Relaxed structures from a DFT study of Bi on Ti's site in Pb2ZrTiO6 (R3m)

They can include metastable forms and reference structures, such as a clean host or a free molecule. Learned potentials proposed many of the starting structures, and made any amorphous part.

A periodic cell (BiO36Pb12Ti5Zr6, charge +1), relaxed in r2SCAN with forces of up to 0.20 eV/Å left:
60
Lattice="5.7339 -6.621 -4.7477 -2.867 8.2762 -4.7477 5.7339 6.621 4.7477" pbc="T T T"
O 4.236 2.451 -7.698
Bi 2.871 1.656 -6.334
O 5.769 -1.673 -5.28
O 4.387 0.782 -5.282
O 2.879 3.411 -5.284
O 1.433 5.844 -5.273
O 4.3 5.843 -5.275
O 7.163 5.775 -5.309
Pb 5.775 3.342 -4.764
Zr 8.605 4.932 -3.888
Zr 2.868 4.968 -3.865
Zr 5.762 0.019 -3.85
O 4.246 -0.912 -2.854
O 5.737 1.767 -2.854
O 1.332 4.122 -2.853
O 7.088 4.084 -2.85
O 8.606 6.703 -2.943
O 1.518 9.034 -2.855
O 7.236 9.073 -2.942
O 7.242 -0.906 -2.844
O 4.405 4.13 -2.85
O 2.865 6.715 -2.838
O 4.216 9.036 -2.845
Pb 5.747 -3.128 -2.469
Pb 5.599 6.549 -2.451
Pb 2.859 1.643 -2.404
Pb 8.632 1.668 -2.438
Pb 0.135 6.545 -2.443
Ti 2.863 -1.657 -1.487
Ti 8.613 -1.651 -1.481
Ti 0.002 3.307 -1.48
Ti 5.742 3.316 -1.496
Ti 2.869 8.281 -1.484
O 2.853 0.018 -0.592
O 8.61 0.022 -0.577
O 1.436 2.459 -0.579
O 4.302 2.467 -0.573
O 10.033 2.492 -0.552
O 4.308 12.391 -0.563
O 7.167 2.5 -0.545
O 5.702 4.951 -0.542
O 1.46 7.424 -0.539
O 4.274 7.427 -0.542
O 7.071 7.424 -0.536
O 2.862 9.929 -0.546
Pb 5.729 -0.017 -0.047
Pb 8.618 4.922 -0.01
Pb 2.86 4.981 -0.042
Pb 5.705 9.943 -0.008
Zr 2.927 1.684 0.864
Zr 8.549 1.663 0.86
Zr 5.714 6.602 0.887
O 2.862 3.414 1.888
O 8.596 3.413 1.884
O 4.211 5.744 1.913
O 7.241 5.734 1.898
O 5.716 8.367 1.899
O 4.382 10.701 1.895
Pb 5.746 3.347 2.31
Pb 5.748 6.669 4.548

A periodic cell (BiO36Pb12Ti5Zr6, charge -1), relaxed in r2SCAN with forces of up to 0.28 eV/Å left:
60
Lattice="5.7339 -6.621 -4.7477 -2.867 8.2762 -4.7477 5.7339 6.621 4.7477" pbc="T T T"
O 3.28 0.068 -7.792
O 4.01 2.803 -7.813
Bi 2.871 1.642 -6.222
O 4.822 0.989 -5.315
O 2.438 3.697 -5.349
O 4.376 5.726 -5.25
O 7.231 5.916 -5.264
O 5.653 -1.712 -5.247
O 1.449 6.147 -5.167
Pb 5.847 3.27 -4.799
Pb -0.008 3.393 -4.814
Zr 8.619 4.93 -3.87
Zr 2.892 4.978 -3.856
Zr 5.752 -0.025 -3.833
O 6.967 8.669 -3.012
O 6.037 1.752 -2.859
O 4.283 3.887 -2.854
O 1.252 4.253 -2.865
O 3.135 -3.277 -2.789
O 7.205 -1.04 -2.834
O 4.125 -0.72 -2.831
O 0.229 1.698 -2.848
O 7.013 4.298 -2.77
O 3.004 6.754 -2.821
O 1.341 8.873 -2.806
O 4.08 9.253 -2.836
Pb 5.728 -3.238 -2.513
Pb 8.586 1.598 -2.471
Pb 0.123 6.604 -2.498
Pb 5.71 6.557 -2.501
Pb 2.806 1.66 -2.425
Ti 2.872 -1.652 -1.477
Ti 8.59 -1.661 -1.486
Ti 0.001 3.316 -1.49
Ti 5.702 3.301 -1.482
Ti 2.906 8.232 -1.462
O 2.58 0.02 -0.597
O 8.389 0.026 -0.604
O 4.396 2.205 -0.6
O 1.584 2.653 -0.638
O 7.101 6.818 -0.587
O 4.421 12.166 -0.578
O 10.167 2.335 -0.498
O 7.236 2.66 -0.509
O 4.418 7.578 -0.549
O 2.659 9.887 -0.491
O 5.39 4.793 -0.448
O 1.692 7.245 -0.442
Pb 5.723 -0.021 -0.06
Pb 8.547 4.888 -0.057
Pb 2.832 4.965 -0.075
Zr 8.557 1.643 0.866
Zr 2.882 1.68 0.863
Zr 5.708 6.586 0.893
O 3.057 3.398 1.901
O 7.128 5.466 1.884
O 4.109 5.878 1.925
O 4.301 10.529 1.931
Pb 5.729 3.321 2.292
Pb 5.715 6.628 4.592

A periodic cell (BiO36Pb12Ti5Zr6, atomic moments summing to 0.9 μB), relaxed in r2SCAN with forces of up to 0.14 eV/Å left:
60
Lattice="5.7339 -6.621 -4.7477 -2.867 8.2762 -4.7477 5.7339 6.621 4.7477" pbc="T T T"
O 3.275 0.077 -7.767
O 4.011 2.787 -7.782
Bi 2.874 1.639 -6.29
O 5.637 -1.697 -5.253
O 4.691 1.022 -5.298
O 2.507 3.551 -5.331
O 4.373 5.706 -5.26
O 7.232 5.919 -5.265
O 1.469 6.053 -5.209
Pb 5.838 3.288 -4.798
Zr 8.617 4.924 -3.873
Zr 2.891 4.966 -3.859
Zr 5.744 -0.02 -3.838
O 7.004 8.684 -2.985
O 6.012 1.758 -2.857
O 1.258 4.242 -2.865
O 3.109 -3.272 -2.811
O 7.19 -1.026 -2.835
O 4.133 -0.73 -2.832
O 0.216 1.7 -2.836
O 4.291 3.908 -2.845
O 7.017 4.294 -2.781
O 2.997 6.731 -2.827
O 1.357 8.88 -2.809
O 4.087 9.225 -2.837
Pb 5.723 -3.217 -2.513
Pb 8.574 1.602 -2.476
Pb 5.677 6.541 -2.493
Pb 0.143 6.582 -2.492
Pb 2.813 1.664 -2.423
Ti 2.87 -1.664 -1.481
Ti 8.596 -1.666 -1.48
Ti -0.007 3.311 -1.484
Ti 5.717 3.301 -1.484
Ti 2.894 8.242 -1.464
O 2.616 0.001 -0.576
O 8.394 0.015 -0.587
O 4.398 2.252 -0.576
O 1.567 2.644 -0.616
O 7.158 6.973 -0.567
O 4.412 12.182 -0.575
O 10.167 2.327 -0.497
O 7.242 2.646 -0.512
O 5.468 4.852 -0.481
O 1.622 7.264 -0.479
O 4.39 7.562 -0.539
O 2.675 9.89 -0.494
Pb 5.722 -0.024 -0.064
Pb 2.837 4.968 -0.07
Pb 8.558 4.882 -0.045
Pb 5.711 9.995 -0.05
Zr 8.554 1.641 0.864
Zr 2.897 1.679 0.862
Zr 5.703 6.591 0.899
O 3.041 3.405 1.899
O 7.134 5.492 1.887
O 4.12 5.881 1.933
O 4.301 10.529 1.927
Pb 5.738 3.324 2.288
Pb 5.728 6.635 4.543

A periodic cell (BiO36Pb12Ti5Zr6, charge +1), relaxed in r2SCAN with forces of up to 0.24 eV/Å left:
60
Lattice="5.7339 -6.621 -4.7477 -2.867 8.2762 -4.7477 5.7339 6.621 4.7477" pbc="T T T"
O 4.378 2.146 -7.694
O 1.661 2.728 -7.701
Bi 2.845 1.655 -6.34
O 5.901 -1.697 -5.263
O 4.226 0.549 -5.292
O 3.112 3.394 -5.28
O 7.049 5.627 -5.309
O 1.341 5.707 -5.275
O 4.23 5.96 -5.258
Pb 5.752 3.369 -4.797
Zr 5.752 0.024 -3.858
Zr 8.579 4.946 -3.891
Zr 2.833 4.959 -3.873
O 4.303 -1.042 -2.87
O 8.237 6.709 -2.937
O 1.613 9.207 -2.868
O 7.309 -0.769 -2.842
O 1.572 -0.712 -2.835
O 5.52 1.745 -2.841
O 7.151 3.924 -2.844
O 1.392 3.969 -2.844
O -1.317 4.259 -2.829
O 4.453 4.252 -2.846
O 2.708 6.715 -2.845
O 4.319 8.902 -2.808
Pb 5.715 -3.148 -2.514
Pb 8.626 1.694 -2.464
Pb 0.087 6.547 -2.477
Pb 5.562 6.561 -2.497
Pb 2.895 1.626 -2.446
Ti 2.84 -1.662 -1.493
Ti 8.576 -1.646 -1.478
Ti -0.008 3.31 -1.482
Ti 5.721 3.319 -1.494
Ti 2.848 8.277 -1.482
O 3.046 0.018 -0.597
O 4.203 2.612 -0.553
O 9.923 2.641 -0.56
O 1.343 7.569 -0.552
O 8.767 0.004 -0.542
O 1.306 2.305 -0.549
O 7.05 2.364 -0.516
O 5.829 4.952 -0.535
O 4.149 7.304 -0.513
O 6.927 7.65 -0.53
O 2.998 9.923 -0.524
O 4.213 12.566 -0.526
Pb 5.687 -0.011 -0.082
Pb 2.856 4.976 -0.055
Pb 8.625 4.915 -0.048
Pb 5.657 9.929 -0.037
Zr 2.889 1.674 0.858
Zr 8.53 1.667 0.863
Zr 5.706 6.597 0.883
O 2.675 3.384 1.896
O 8.405 3.416 1.902
O 4.292 5.587 1.922
O 5.485 8.37 1.898
Pb 5.687 3.333 2.284
Pb 5.705 6.661 4.493

A periodic cell (BiO78Pb26Ti12Zr13, charge +1), relaxed in r2SCAN:
130
Lattice="11.4679 -3.3105 4.7477 8.6009 1.6552 -9.4954 2.867 8.2762 9.4954" pbc="T T T"
O 9.977 2.45 -7.709
Bi 8.603 1.657 -6.344
O 7.065 0.779 -5.298
O 10.134 0.772 -5.295
O 12.939 0.801 -5.31
O 15.784 0.841 -5.335
O 8.602 3.426 -5.298
Pb 11.514 3.341 -4.754
Zr 17.155 0.034 -3.904
Zr 11.498 -0.013 -3.846
Zr 8.606 4.997 -3.844
O 18.699 -0.856 -2.963
O 13 -0.898 -2.858
O 15.679 -0.874 -2.872
O 5.719 1.757 -2.866
O 11.493 1.753 -2.863
O 17.193 1.767 -2.873
O 7.074 4.107 -2.865
O 10.133 4.101 -2.867
O 12.827 4.086 -2.871
Pb 11.477 6.631 -2.453
Pb 8.602 1.653 -2.414
Pb 14.341 1.67 -2.429
Ti 14.333 -1.647 -1.491
Ti 5.747 3.318 -1.508
Ti 11.47 3.299 -1.504
Ti 17.199 3.316 -1.496
O 2.859 0.012 -0.59
O 8.6 0.008 -0.578
O 14.348 0.005 -0.562
O 4.302 2.494 -0.576
O 7.177 2.482 -0.581
O 10.031 2.477 -0.579
O 12.907 2.486 -0.566
O 15.769 2.486 -0.566
O 18.641 2.528 -0.558
O 11.475 4.958 -0.572
O 17.187 4.98 -0.578
O 10.041 7.447 -0.585
O 12.893 7.443 -0.587
Pb 5.754 -0.015 -0.041
Pb 11.474 0.008 -0.035
Pb 17.16 0.022 -0.009
Pb 8.59 4.96 -0.038
Pb 14.352 4.966 -0.041
Zr 2.92 1.687 0.843
Zr 11.469 6.567 0.845
Zr 8.603 1.656 0.882
Zr 14.33 1.666 0.883
O 11.467 8.343 1.794
O 11.473 -1.558 1.878
O 4.398 0.779 1.872
O 7.084 0.769 1.867
O 10.126 0.781 1.868
O 12.811 0.787 1.873
O 15.853 0.784 1.878
O 2.873 3.418 1.877
O 8.591 3.41 1.874
O 14.346 3.416 1.88
O 20.068 3.43 1.889
O 9.943 5.731 1.872
O 12.991 5.734 1.876
O 18.724 5.739 1.876
O 7.252 5.756 1.876
O 15.682 5.762 1.879
Pb 8.613 -1.651 2.29
Pb 14.336 -1.646 2.29
Pb 5.743 3.315 2.317
Pb 11.471 3.306 2.309
Pb 17.211 3.316 2.31
Pb 8.452 8.193 2.292
Pb 14.485 8.19 2.293
Ti 5.735 0.012 3.241
Ti 11.47 0.007 3.243
Ti 8.603 4.961 3.248
Ti 14.335 4.959 3.248
Ti 20.072 4.969 3.252
O 10.035 -0.834 4.154
O 12.908 -0.827 4.157
O 5.726 1.658 4.177
O 11.468 1.661 4.179
O 17.208 1.654 4.182
O 4.302 4.138 4.181
O 7.164 4.121 4.167
O 10.035 4.14 4.181
O 12.898 4.141 4.181
O 15.771 4.125 4.173
O 18.632 4.144 4.185
O 8.562 6.605 4.186
O 14.375 6.604 4.189
O 20.067 6.635 4.158
Pb 8.601 1.675 4.707
Pb 14.333 1.668 4.706
Pb 5.722 6.619 4.713
Pb 11.474 6.586 4.742
Pb 17.21 6.603 4.709
Zr 5.747 3.319 5.63
Zr 11.468 3.323 5.617
Zr 17.184 3.3 5.614
Zr 8.577 8.263 5.652
O 7.265 2.445 6.623
O 9.962 2.425 6.624
O 12.97 2.419 6.624
O 15.669 2.442 6.623
O 5.736 5.068 6.623
O 11.468 5.068 6.625
O 17.224 5.055 6.627
O 4.373 7.402 6.63
O 7.065 7.389 6.634
O 10.113 7.388 6.63
O 12.827 7.387 6.63
Pb 11.475 0.175 7.042
Pb 8.591 4.975 7.062
Pb 14.343 4.975 7.061
Ti 14.345 1.663 7.998
Ti 5.733 6.622 8
Ti 11.471 6.625 7.995
O 12.898 0.875 8.939
O 14.347 3.325 8.915
O 7.164 5.798 8.934
O 10.034 5.795 8.927
O 12.894 5.79 8.927
O 15.755 5.805 8.921
O 18.602 5.766 8.94
Pb 11.477 3.327 9.462
Zr 8.622 4.956 10.363
Zr 14.336 4.971 10.356
O 12.824 4.1 11.379
O 8.585 6.715 11.367
Pb 14.343 4.986 14.023

A periodic cell (BiO78Pb26Ti12Zr13, charge -1), relaxed in r2SCAN:
130
Lattice="11.4679 -3.3105 4.7477 8.6009 1.6552 -9.4954 2.867 8.2762 9.4954" pbc="T T T"
Bi 8.606 1.655 -6.217
O 10.597 0.976 -5.363
O 8.208 3.725 -5.362
O 13.218 0.597 -5.2
Pb 11.579 3.283 -4.797
Zr 17.183 0.022 -3.894
Zr 11.499 -0.038 -3.842
Zr 8.632 5.009 -3.835
O 18.492 -1.226 -3.047
O 15.592 -0.746 -2.892
O 5.929 1.758 -2.881
O 11.729 1.753 -2.865
O 10.03 3.917 -2.868
O 6.975 4.291 -2.856
O 12.937 -1.053 -2.832
O 17.428 1.705 -2.78
O 12.749 4.254 -2.84
Pb 14.331 1.626 -2.461
Pb 11.516 6.627 -2.465
Pb 8.595 1.657 -2.396
Ti 14.329 -1.662 -1.487
Ti 5.75 3.329 -1.508
Ti 11.481 3.294 -1.507
Ti 17.226 3.346 -1.472
O 8.447 0.006 -0.574
O 14.216 0.008 -0.56
O 4.415 2.34 -0.563
O 10.121 2.319 -0.592
O 7.287 2.618 -0.599
O 12.976 2.612 -0.551
O 11.301 4.933 -0.557
O 16.986 5.029 -0.605
O 12.987 7.236 -0.633
O 2.702 -0.016 -0.535
O 15.87 2.372 -0.519
O 10.091 7.59 -0.524
O 18.667 2.856 -0.422
Pb 14.353 4.956 -0.061
Pb 5.759 -0.017 -0.033
Pb 11.499 -0.012 -0.044
Pb 17.182 0.11 -0.045
Pb 8.595 4.956 -0.029
Zr 8.622 1.649 0.89
Zr 2.911 1.682 0.855
Zr 14.337 1.669 0.882
Zr 11.477 6.573 0.859
O 1.176 1.151 1.696
O 11.888 8.335 1.706
O 12.727 0.918 1.845
O 8.797 3.411 1.843
O 18.641 5.585 1.838
O 11.621 -1.553 1.888
O 4.262 0.611 1.933
O 15.754 0.632 1.918
O 10.048 0.653 1.9
O 6.993 0.954 1.862
O 3.017 3.428 1.886
O 14.471 3.388 1.901
O 20.239 3.461 1.923
O 7.182 5.583 1.889
O 12.926 5.588 1.878
O 15.65 5.814 1.886
O 9.886 5.925 1.953
Pb 8.525 8.238 2.249
Pb 8.637 -1.68 2.28
Pb 14.338 -1.629 2.285
Pb 5.739 3.3 2.295
Pb 11.492 3.314 2.304
Pb 17.246 3.336 2.278
Pb 14.423 8.221 2.254
Ti 5.761 -0.032 3.268
Ti 11.491 0.005 3.252
Ti 8.576 4.954 3.272
Ti 14.351 4.951 3.256
Ti 20.083 4.968 3.251
O 13.046 -0.653 4.11
O 7.243 3.871 4.138
O 19.871 6.663 4.102
O 9.897 8.533 4.133
O 10.168 -0.943 4.218
O 7.342 -0.62 4.155
O 5.531 1.619 4.209
O 17.092 1.623 4.218
O 11.375 1.661 4.191
O 12.958 4.033 4.188
O 18.698 4.034 4.194
O 15.811 4.185 4.204
O 4.385 4.251 4.191
O 10.103 4.251 4.201
O 14.29 6.576 4.206
O 8.278 6.434 4.326
Pb 8.619 1.667 4.701
Pb 14.35 1.69 4.701
Pb 5.729 6.624 4.692
Pb 11.407 6.555 4.707
Pb 17.195 6.608 4.691
Zr 5.758 3.299 5.628
Zr 11.482 3.313 5.635
Zr 17.2 3.305 5.629
Zr 8.56 8.274 5.654
O 7.187 2.26 6.601
O 12.962 2.379 6.636
O 9.89 2.565 6.641
O 15.635 2.55 6.64
O 5.929 5.052 6.601
O 11.612 5.062 6.645
O 12.732 7.55 6.622
O 17.303 5.026 6.673
O 4.274 7.245 6.658
O 10.008 7.227 6.653
O 6.948 7.525 6.661
Pb 11.479 0.089 7.002
Pb 8.595 5.006 7.021
Pb 14.362 4.949 7.053
Ti 14.355 1.665 8.012
Ti 5.74 6.627 8.002
Ti 11.469 6.614 7.994
O 14.265 3.334 8.935
O 10.109 5.687 8.946
O 12.961 5.914 8.934
O 12.975 0.82 8.97
O 15.819 5.722 8.971
O 7.232 5.945 8.953
O 18.652 5.866 8.952
Pb 11.476 3.302 9.436
Zr 8.613 4.955 10.358
Zr 14.339 4.964 10.379
O 12.745 4.248 11.398
O 8.796 6.718 11.377
Pb 14.356 4.962 14.1

A periodic cell (BiO78Pb26Ti12Zr13, atomic moments summing to 0.9 μB), relaxed in r2SCAN:
130
Lattice="11.4679 -3.3105 4.7477 8.6009 1.6552 -9.4954 2.867 8.2762 9.4954" pbc="T T T"
Bi 8.618 1.658 -6.293
O 10.442 0.973 -5.333
O 8.301 3.581 -5.331
O 13.126 0.643 -5.245
Pb 11.565 3.313 -4.773
Zr 17.178 0.031 -3.897
Zr 11.507 -0.027 -3.837
Zr 8.627 5 -3.827
O 18.528 -1.186 -3.029
O 15.605 -0.761 -2.892
O 5.912 1.761 -2.877
O 11.708 1.755 -2.862
O 10.054 3.942 -2.868
O 6.99 4.271 -2.859
O 12.942 -1.03 -2.836
O 17.392 1.719 -2.806
O 12.766 4.237 -2.847
Pb 11.52 6.631 -2.462
Pb 8.608 1.648 -2.402
Pb 14.34 1.65 -2.447
Ti 14.338 -1.655 -1.484
Ti 5.758 3.326 -1.499
Ti 11.485 3.296 -1.497
Ti 17.224 3.327 -1.483
O 8.471 0.009 -0.574
O 14.242 0.011 -0.562
O 10.122 2.339 -0.585
O 4.41 2.357 -0.561
O 7.279 2.611 -0.59
O 12.987 2.609 -0.556
O 11.331 4.939 -0.556
O 17.052 5.004 -0.596
O 12.99 7.265 -0.622
O 2.72 -0.014 -0.548
O 15.868 2.39 -0.527
O 18.704 2.748 -0.49
O 10.108 7.584 -0.541
Pb 14.365 4.954 -0.05
Pb 5.77 -0.025 -0.037
Pb 11.493 -0.003 -0.037
Pb 17.176 0.074 -0.029
Pb 8.6 4.951 -0.034
Zr 8.619 1.649 0.893
Zr 2.927 1.687 0.852
Zr 14.342 1.671 0.885
Zr 11.485 6.563 0.856
O 1.203 1.108 1.715
O 11.851 8.346 1.717
O 11.627 -1.553 1.885
O 4.287 0.628 1.921
O 15.774 0.648 1.905
O 10.065 0.665 1.89
O 7.005 0.928 1.865
O 12.745 0.911 1.852
O 3.028 3.427 1.882
O 8.783 3.414 1.853
O 14.481 3.398 1.902
O 20.237 3.445 1.909
O 7.194 5.607 1.884
O 12.948 5.606 1.874
O 18.656 5.596 1.852
O 15.654 5.83 1.887
O 9.902 5.9 1.931
Pb 8.615 -1.683 2.283
Pb 14.338 -1.62 2.284
Pb 5.74 3.331 2.3
Pb 11.479 3.296 2.306
Pb 17.223 3.338 2.295
Pb 8.508 8.24 2.274
Pb 14.457 8.201 2.277
Ti 5.751 -0.003 3.26
Ti 11.491 0.002 3.256
Ti 8.599 4.968 3.263
Ti 14.345 4.957 3.259
Ti 20.089 4.965 3.255
O 13.035 -0.675 4.122
O 19.897 6.652 4.117
O 10.152 -0.938 4.204
O 7.301 -0.665 4.162
O 5.582 1.633 4.205
O 17.099 1.632 4.21
O 11.388 1.663 4.187
O 7.247 3.945 4.154
O 12.962 4.05 4.19
O 18.703 4.044 4.196
O 4.383 4.241 4.191
O 10.098 4.234 4.197
O 15.82 4.2 4.2
O 14.28 6.597 4.2
O 9.98 8.693 4.164
O 8.376 6.518 4.266
Pb 8.619 1.682 4.701
Pb 14.359 1.687 4.7
Pb 5.737 6.627 4.701
Pb 11.434 6.566 4.727
Pb 17.202 6.624 4.692
Zr 5.765 3.308 5.632
Zr 11.486 3.32 5.63
Zr 17.205 3.311 5.622
Zr 8.576 8.274 5.661
O 7.205 2.288 6.611
O 12.956 2.358 6.638
O 9.91 2.539 6.627
O 15.641 2.548 6.639
O 5.926 5.06 6.607
O 11.603 5.067 6.641
O 10.032 7.247 6.643
O 4.298 7.258 6.643
O 12.749 7.537 6.623
O 17.321 5.039 6.662
O 6.981 7.522 6.654
Pb 11.481 0.13 7.031
Pb 8.6 4.989 7.035
Pb 14.374 4.952 7.054
Ti 14.355 1.663 8.009
Ti 5.748 6.627 8.004
Ti 11.48 6.613 8.002
O 14.265 3.327 8.932
O 10.112 5.701 8.946
O 7.236 5.915 8.944
O 12.967 5.91 8.935
O 18.678 5.873 8.943
O 12.978 0.789 8.958
O 15.83 5.715 8.956
Pb 11.474 3.301 9.446
Zr 8.624 4.951 10.362
Zr 14.343 4.966 10.373
O 12.761 4.232 11.39
O 8.776 6.713 11.373
Pb 14.357 4.963 14.061

A periodic cell (BiO36Pb12Ti5Zr6, charge +1), relaxed in r2SCAN with forces of up to 0.20 eV/Å left:
60
Lattice="5.7339 -6.621 -4.7477 -2.867 8.2762 -4.7477 5.7339 6.621 4.7477" pbc="T T T"
O 4.386 2.153 -7.732
O 1.645 2.715 -7.649
Bi 2.872 1.653 -6.351
O 5.91 -1.697 -5.279
O 4.273 0.56 -5.314
O 3.172 3.398 -5.301
O 7.051 5.644 -5.282
O 1.344 5.698 -5.264
O 4.231 5.966 -5.276
Pb 5.776 3.374 -4.807
Zr 5.763 0.024 -3.868
Zr 8.6 4.939 -3.895
Zr 2.856 4.958 -3.883
O 4.283 -1.031 -2.872
O 7.287 -0.811 -2.858
O 1.428 3.948 -2.851
O -1.275 4.259 -2.852
O 4.49 4.256 -2.877
O 8.295 6.683 -2.911
O 4.32 8.922 -2.853
O 1.62 9.168 -2.861
O 5.545 1.743 -2.844
O 7.184 3.914 -2.839
O 2.764 6.702 -2.841
Pb 5.842 -3.139 -2.527
Pb 2.899 1.645 -2.453
Pb 8.663 1.665 -2.478
Pb 0.104 6.536 -2.491
Pb 5.591 6.538 -2.501
Ti 2.911 -1.666 -1.513
Ti 8.636 -1.65 -1.484
Ti 0.01 3.303 -1.489
Ti 5.757 3.307 -1.506
Ti 2.864 8.27 -1.498
O 2.964 0.014 -0.606
O 8.701 0.017 -0.566
O 1.323 2.313 -0.553
O 4.209 2.604 -0.579
O 9.914 2.662 -0.574
O 7.052 2.375 -0.506
O 5.837 4.956 -0.549
O 4.191 7.321 -0.536
O 1.388 7.547 -0.544
O 6.987 7.642 -0.493
O 3.032 9.93 -0.549
O 4.215 12.569 -0.541
Pb 0.185 -0.021 -0.291
Pb 5.824 -0.014 -0.077
Pb 8.628 4.903 -0.075
Pb 2.86 4.978 -0.07
Pb 5.682 9.911 -0.05
Zr 8.609 1.653 0.848
Zr 2.958 1.671 0.853
Zr 5.718 6.592 0.868
O 2.671 3.371 1.9
O 8.376 3.414 1.892
O 4.262 5.614 1.909
O 7.271 5.881 1.927
O 5.492 8.366 1.897
Pb 5.831 3.313 2.266

A periodic cell (BiO78Pb26Ti12Zr13, charge +1), relaxed in r2SCAN:
130
Lattice="11.4679 -3.3105 4.7477 8.6009 1.6552 -9.4954 2.867 8.2762 9.4954" pbc="T T T"
O 10.058 2.229 -7.723
Bi 8.575 1.66 -6.345
O 9.999 0.603 -5.293
O 15.693 0.748 -5.319
O 6.951 0.946 -5.288
O 12.844 0.902 -5.31
O 8.788 3.423 -5.296
Pb 11.488 3.364 -4.77
Zr 17.147 0.022 -3.903
Zr 11.471 0 -3.849
Zr 8.573 4.987 -3.845
O 15.725 -0.961 -2.852
O 13.027 -0.791 -2.854
O 18.786 -0.644 -2.935
O 5.527 1.756 -2.866
O 11.324 1.759 -2.864
O 17.021 1.776 -2.881
O 7.112 3.982 -2.872
O 12.862 3.985 -2.863
O 10.174 4.237 -2.86
Pb 11.429 6.608 -2.46
Pb 8.583 1.654 -2.428
Pb 14.334 1.668 -2.441
Ti 14.305 -1.645 -1.49
Ti 5.72 3.317 -1.509
Ti 11.447 3.299 -1.501
Ti 17.172 3.305 -1.494
O 2.925 0.023 -0.605
O 8.672 0.008 -0.577
O 7.084 2.385 -0.58
O 12.815 2.391 -0.556
O 18.553 2.417 -0.562
O 4.213 2.6 -0.568
O 9.95 2.578 -0.577
O 15.678 2.58 -0.566
O 11.571 4.96 -0.562
O 17.255 4.974 -0.568
O 9.945 7.326 -0.592
O 12.798 7.583 -0.552
O 14.424 -0.003 -0.545
Pb 5.738 -0.023 -0.043
Pb 11.437 0.015 -0.03
Pb 17.11 0.011 -0.028
Pb 14.333 4.949 -0.042
Pb 8.552 4.968 -0.048
Zr 2.902 1.691 0.851
Zr 8.574 1.66 0.881
Zr 14.295 1.664 0.892
Zr 11.443 6.565 0.852
Zr 17.202 6.603 0.876
O 11.193 8.349 1.795
O 11.314 -1.558 1.892
O 7.121 0.661 1.87
O 12.844 0.691 1.893
O 4.437 0.878 1.873
O 10.157 0.893 1.866
O 15.886 0.9 1.881
O 2.711 3.391 1.911
O 8.429 3.405 1.883
O 14.189 3.424 1.874
O 19.902 3.423 1.885
O 9.962 5.625 1.866
O 15.701 5.674 1.882
O 18.746 5.836 1.895
O 7.269 5.853 1.882
O 13.003 5.852 1.905
Pb 14.334 -1.661 2.281
Pb 8.592 -1.642 2.292
Pb 5.738 3.311 2.317
Pb 11.428 3.3 2.306
Pb 17.193 3.315 2.308
Pb 8.426 8.191 2.275
Pb 14.467 8.185 2.273
Ti 5.707 0.008 3.251
Ti 11.447 0.002 3.258
Ti 8.572 4.97 3.253
Ti 14.306 4.962 3.255
Ti 20.046 4.972 3.263
O 9.928 -0.71 4.148
O 12.8 -0.919 4.202
O 17.291 1.65 4.182
O 5.805 1.657 4.184
O 11.519 1.663 4.186
O 15.688 4.026 4.174
O 4.21 4.058 4.205
O 9.955 4.068 4.182
O 7.083 4.224 4.186
O 12.831 4.22 4.198
O 18.556 4.23 4.193
O 8.645 6.618 4.182
O 14.46 6.59 4.207
O 20.144 6.623 4.189
Pb 8.563 1.658 4.7
Pb 14.296 1.677 4.706
Pb 5.69 6.633 4.71
Pb 11.46 6.588 4.731
Pb 17.183 6.604 4.705
Zr 5.721 3.327 5.638
Zr 11.433 3.325 5.623
Zr 17.147 3.299 5.616
Zr 8.553 8.262 5.648
O 9.974 2.34 6.631
O 15.692 2.327 6.624
O 12.982 2.498 6.624
O 7.285 2.553 6.637
O 5.586 5.066 6.648
O 11.321 5.067 6.636
O 17.085 5.057 6.622
O 7.095 7.289 6.632
O 12.867 7.277 6.633
O 4.4 7.508 6.627
O 10.147 7.505 6.626
Pb 11.464 0.17 7.027
Pb 8.57 4.952 7.058
Pb 14.303 5.004 7.056
Ti 14.314 1.667 8.009
Ti 5.712 6.614 8.003
Ti 11.438 6.626 7.996
O 14.41 3.328 8.917
O 7.08 5.721 8.947
O 12.809 5.712 8.933
O 18.506 5.676 8.95
O 9.951 5.893 8.935
O 15.672 5.897 8.92
O 12.815 0.983 8.958
Pb 11.46 3.309 9.461
Zr 14.304 4.974 10.36
O 12.847 3.995 11.379
O 8.443 6.712 11.374
Pb 14.399 4.95 14.005

A periodic cell (BiO36Pb12Ti5Zr6, charge +1), relaxed in r2SCAN with forces of up to 0.15 eV/Å left:
60
Lattice="5.7339 -6.621 -4.7477 -2.867 8.2762 -4.7477 5.7339 6.621 4.7477" pbc="T T T"
O 4.389 2.396 -7.51
Bi 2.859 1.644 -6.341
O 5.76 -1.694 -5.273
O 1.443 5.821 -5.293
O 4.326 5.82 -5.257
O 7.171 5.751 -5.331
O 4.237 0.631 -5.209
O 2.794 3.363 -5.218
Pb 2.985 -1.675 -4.785
Pb 5.788 3.325 -4.775
Zr 5.801 0.005 -3.861
Zr 8.607 4.922 -3.916
Zr 2.871 4.967 -3.877
O 8.471 6.709 -2.977
O 7.334 9.204 -2.984
O 5.664 1.749 -2.859
O 7.086 4.041 -2.868
O 2.761 6.727 -2.861
O 1.606 9.158 -2.911
O 4.325 -0.962 -2.848
O 7.322 -0.86 -2.846
O 1.297 4.154 -2.85
O 4.386 4.152 -2.821
O 4.305 8.963 -2.761
Pb 5.531 -3.191 -2.527
Pb 8.68 1.725 -2.465
Pb 0.135 6.494 -2.468
Pb 5.588 6.543 -2.478
Pb 2.937 1.613 -2.446
Ti 2.811 -1.674 -1.501
Ti 8.551 -1.673 -1.503
Ti 0.023 3.287 -1.489
Ti 5.741 3.305 -1.498
Ti 2.872 8.269 -1.51
O 3.007 0.012 -0.577
O 1.44 2.443 -0.571
O 7.159 2.447 -0.552
O 4.305 2.489 -0.57
O 10.031 2.488 -0.57
O 1.366 7.476 -0.593
O 6.963 7.474 -0.612
O 8.745 -0.016 -0.529
O 5.715 4.937 -0.53
O 4.185 7.34 -0.515
O 2.829 9.907 -0.542
O 4.337 12.415 -0.521
Pb 5.563 -0.042 -0.115
Pb 2.942 4.979 -0.062
Pb 5.73 9.946 -0.025
Zr 2.849 1.656 0.841
Zr 8.492 1.648 0.861
Zr 5.748 6.591 0.886
O 2.971 3.415 1.87
O 8.677 3.397 1.896
O 4.294 5.727 1.947
O 7.333 5.808 1.896
O 5.698 8.373 1.879
O 4.341 10.702 1.918
Pb 5.523 3.255 2.23
Pb 5.491 6.577 4.461
